Calculations on Sb8Se5STe6 in Cm with r2SCAN-L yield a theoretical minimum direct band gap of 0.461 eV.

With HSE06 hybrid DFT, we obtain for Y2Sc3Ga2N7 in I4mm a theoretical minimum direct band gap of 1.055 eV.

Calculations on Ag2CdSiS2Se2 in C2 with TASK yield a theoretical minimum direct band gap of 2.085 eV.

With HSE06 hybrid DFT, we obtain for C4H7I2NTe2 in Cc (+3.6% uniaxial strain along [001]) a theoretical minimum direct band gap of 2.809 eV, a strain energy of 0.409 meV atom⁻¹ and a uniaxial tensile stress (negative in compression) of 0.179 GPa.

With HSE06 hybrid DFT, we obtain for PtSn4S8Se2 in P3m1 a theoretical minimum direct band gap of 1.951 eV.

Calculations on CeNF in R-3m with HLE16 yield a theoretical minimum direct band gap of 0.668 eV.

Calculations on LiZrIrSi in F-43m (on the lattice of LiTiIrSi) with HSE06 hybrid DFT yield a theoretical minimum direct band gap of 2.917 eV.

Calculations on Ba2BiTaO6 in C2/m (+1.5% uniaxial strain along [001], other dimensions held) with evGW0@PBEsol yield a theoretical minimum direct band gap of 3.599 eV and a median optical transition energy E_med of 7.906 eV. As measured, Ba2BiTaO6 (R-3) has a band gap of 3.2 eV (film, 40 nm, optical absorption).

With mBEEF, we obtain for KInC2O6 in R-3 a theoretical minimum direct band gap of 4.796 eV.

With GW (G0W0 from r2SCAN), we obtain for Pb3CdS2Se2 in R3m (-2.25% biaxial strain in the (11-20) plane) a theoretical minimum direct band gap of 0.960 eV.

With HSE06+D3, we obtain for C18H14O2Se2 in P-1 (+3% biaxial strain in the (001) plane, other dimensions held) a theoretical minimum direct band gap of 1.771 eV, a strain energy of 0.798 meV atom⁻¹ and an average in-plane stress (tensile positive) of 0.639 GPa.

With HSE06+D3, we obtain for Ti2Sn2S5Se3 in P3m1 (on the lattice of Hf2Sn2S5Se3) a theoretical minimum direct band gap of 1.087 eV.

Calculations on ordered Cs1.5Rb0.5S in P-4m2 with DFT-LDA yield a theoretical minimum direct band gap of 1.996 eV.

With GLLB-SC, we obtain for BaCa3Zn2N2As2 in Pm a theoretical minimum direct band gap of 1.877 eV.

Calculations on In3Al5Sb7As in R3m (on the lattice of Ga3Al5Sb7As) with HSE06 hybrid DFT yield a theoretical minimum direct band gap of 0.501 eV.

Calculations on 2H-MoTe2 in P63/mmc with HSE06 hybrid DFT yield a theoretical minimum direct band gap of 1.397 eV and a hole effective mass (harmonic mean over directions) of 1.194 m0. Experimentally, it has a smallest direct gap of 1.06 eV (spectroscopic ellipsometry).

With r2SCAN+rVV10, we obtain for NaIn4I5 in R-3m a theoretical minimum direct band gap of 1.524 eV.

Calculations on Zn2AlNS2 in Cmc21 with RS-DDH yield a theoretical minimum direct band gap of 3.851 eV.

With HSE06 hybrid DFT, we obtain for Ge6S3Se2Te in Cm (+2.4% biaxial strain in the (001) plane) a theoretical minimum direct band gap of 0.472 eV.

With DFT (PBEsol), we obtain for Hg2Mg3SSe4 in R3m (+0.8% uniaxial strain along [0001]) (remark: doubtful: the gap is so narrow that the bands may be crossed or inverted) a theoretical minimum direct band gap of 0.135 eV.

With HSE06+D3, we obtain for C4H5ClN2O4 in P21/c (at 4.5 GPa) a theoretical minimum direct band gap of 4.859 eV.

Calculations on C6H10Cl4N4Sn in P-1 (at 1.5 GPa) with DD-RSH-CAM yield a theoretical minimum direct band gap of 3.672 eV.

With DFT (PBEsol), we obtain for TiMnO4 in P21/c (+1% biaxial strain in the (001) plane) a theoretical minimum direct band gap of 0.661 eV.

Calculations on Ag3Zn2F7 in I4/mmm (at 4 GPa) with optB88-vdW yield a theoretical minimum direct band gap of 1.551 eV.

With evGW0@PBEsol, we obtain for C10H10Cl2CdN6O2 in P-1 a theoretical minimum direct band gap of 5.483 eV.

Calculations on ScPb2TaO6 in P4/mbm (-2% uniaxial strain along [100]) with sX-LDA yield a theoretical minimum direct band gap of 2.372 eV.

With WC, we obtain for La3YLu2O9 in P3m1 a theoretical minimum direct band gap of 3.827 eV.

Calculations on Mg4SnO5 in I4 with HSE06 hybrid DFT yield a theoretical minimum direct band gap of 3.696 eV.

Calculations on YHCl2 in P63/mmc (+0.5% uniaxial strain along [1-100]) with GLLB-SC yield a theoretical minimum direct band gap of 6.978 eV.

With evGW@r2SCAN, we obtain for SrAuO2 in C2/m (-1.5% uniaxial strain along [010], other dimensions held) a theoretical minimum direct band gap of 3.913 eV.

With AK13, we obtain for beta-tin monoselenide (-1.5% biaxial strain in the (001) plane) a theoretical minimum direct band gap of 1.015 eV. When unstrained SnSe (orthorhombic layered, Pnma) is measured, the smallest direct gap is 1.06 eV (single crystal, 300 K, spectroscopic ellipsometry).

Calculations on Ga2B4As3Sb3 in P3m1 with DFT (PBEsol) yield a theoretical minimum direct band gap of 0.146 eV.